PbCaSO6 in #149 by PBEsol → lowest zone-centre optic mode frequency (negative when imaginary) 61.24 1/cm, average high-frequency dielectric constant 4.381, directionally averaged long-wavelength refractive index 2.093
PbMgP2 in #122, keeping the MgGeP2 lattice by r²SCAN → mean distance to the closest neighbouring atom 2.406 Å, Pb-site bond length averaged over the 4 nearest neighbours 2.479 Å
CrSi2 in #139 by LAK → DOS within ~0.2 eV of EF 0.053 states/eV per atom
PdCo3Fe2 in #99, keeping the Fe2Co3Ni lattice by BLYP → total magnetic moment per atom 1.65 Bohr magnetons per atom
Sc2Se in P63/mmc by PET-MAD-S 1.6 (machine-learned potential) → volume 22.8 A^3/atom
AgRuY2C in #123 by PBEsol → DOS within ~0.2 eV of EF 0.463 states/eV per atom
ordered PbS0.25Se0.5Te0.25 in #160, P = 1.5 GPa by PBEsol → volume 28.1 A^3/atom
CaGeC in #129 by HSE06 → calculated Eg 0.00 eV
ZnIrMg in #38 by HSE06 (remark: doubtful: it includes the strain energy of another functional's geometry) → ΔEf -0.38 eV atom⁻¹
Mg6CdS7 in #160 by SevenNet-0 (machine-learned potential) (remark: without LO-TO splitting) → ω_max(Γ) 348 1/cm
Al2GaAs3 in #156, under biaxial strain of +1% in the (10-10) plane by GFN1-xTB (tight binding) → volume 22.7 A^3/atom
Al3NiIr2Ti3 in #189 by r²SCAN → calculated Eg 0.00 eV
VW3Si2C6 in #156, P = 2.5 GPa by PET-MAD-S 1.6 (machine-learned potential) (remark: without LO-TO splitting) → ω_max(Γ) 812 1/cm
TaGa in Cmcm by MACE-MPA-0 (machine-learned potential) → lowest zone-centre optic mode frequency (negative when imaginary) 78.77 1/cm
RhCa2 in #140 by PET-OMat-S (machine-learned potential) → bulk elastic modulus 43 GPa
TlAgSe2 in #166 by WC → volume 22.6 A^3/atom [observed: TlAgSe2 (P-31m): volume 28.01 Å³/atom (diffraction)]
MnBaSO in #11 by PBEsol (remark: doubtful: it relaxed to a cell whose proportions differ from the given one's by over 8%) → volume 19.0 A^3/atom
MgScNO in P4/mmm, at 10 GPa by LDA → volume 9.7 A^3/atom
Ir5Ni in P4/mmm, -1% biaxial strain in the (110) plane by r²SCAN → volume 13.5 A^3/atom
AgIr2Cd3 in #123 by AM05 → DOS within ~0.2 eV of EF 0.380 states/eV per atom
Pt5W in #189 by r²SCAN+SOC → DOS within ~0.2 eV of EF 0.997 states/eV per atom
SnCuZr in #186 by PET-OMAD-S (machine-learned potential) → ΔEf -0.46 eV atom⁻¹
Ta2WSiC4 in P3m1, +1.6% biaxial strain in the (0001) plane, other dimensions held by MACE-MPA-0 (machine-learned potential) → total energy per atom referenced to zero strain 8.107 meV/atom, mean in-plane stress σ∥ (positive = tensile) 6.070 GPa
MoNb4N5 in P-6m2 by WC → DOS within ~0.2 eV of EF 0.238 states/eV per atom